First-principles data

We ran GGA-PBEsol on rhombohedral MgZnO2 in R3m (external pressure of 10 GPa) (remark: without LO-TO splitting) and found that its highest-frequency Γ mode without LO–TO splitting is 594 1/cm.

We ran TM on WIr3 in Pm-3m and found that its atomic volume is 14.4 A^3/atom. When WIr3 (P63/mmc) is measured, the volume is 14.35 Å³/atom (diffraction).

We ran HISS on Rb4Ta3NbO12 in Im-3m and found that its theoretical smallest valence-to-conduction band gap at the same k-point is 3.970 eV.

When Rb2GaH5 in I4mm (on the lattice of Rb2AuH5) is calculated with GGA-PBEsol (remark: without LO-TO splitting), the highest-frequency Γ mode without LO–TO splitting is 1644 1/cm.